Simulation summary

[BEEF-vdW] CsCl-type CoFe, (110) in-plane biaxial strain of +4.5%: volume = 12 Å³/atom [measured: unstrained CoFe (Pm-3m): volume 11.66 Å³/atom (diffraction)]
[HSE06 hybrid DFT] Cd4 S2 Se1 Te1 (P-4m2): volume = 29 Å³/atom
[TM] Hf5Mo4 (P-3m1): volume = 19 Å³/atom
[PET-OMAD-S (machine-learned potential)] Ba1 Bi1 Hg1 Na1 (F-43m), (111) in-plane biaxial strain of +0.5%: volume = 32 Å³/atom
[DFT (PBEsol)] wurtzstannite Cu2HgGeS4, (010) in-plane biaxial strain of +0.75%: volume = 20 Å³/atom [measured: unstrained Cu2HgGeS4 (I-42m): volume 19.84 Å³/atom (diffraction)]
[r2SCAN-L] AuSi (P63/mmc): volume = 18 Å³/atom
[DFT (PBEsol)] Ba2 Ge1 Si3 (Imm2): volume = 25 Å³/atom
[GFN1-xTB (tight binding)] C1 Ti2 (P-3m1): volume = 13 Å³/atom
[DFT (PBEsol)] NaSc2BiO6 (R3): volume = 13 Å³/atom
[PET-MAD-S 1.6 (machine-learned potential)] Al2 Au1 Ge1 Sr1 (I4mm), pressure: 1.5 GPa: volume = 21 Å³/atom
[r2SCAN-L] Ag8 Hf1 (I4/mmm): volume = 18 Å³/atom
[PET-OMAD-S (machine-learned potential)] IrPt2PdSi4 (Pm), +1% biaxial strain in the (010) plane: volume = 15 Å³/atom
[r2SCAN meta-GGA] Bi1 P2 Y3 (P-3m1): volume = 25 Å³/atom
[r2SCAN meta-GGA] BaSrHg2Sb2 (P-3m1): volume = 32 Å³/atom
[HSE12s] Cd1 Ge4 O2 S12 Sr4 Zn1 (P-4): volume = 24 Å³/atom
[r2SCAN meta-GGA] O6 Pb1 Sr1 Ti2 (P4/mmm), pressure: 4 GPa: volume = 12 Å³/atom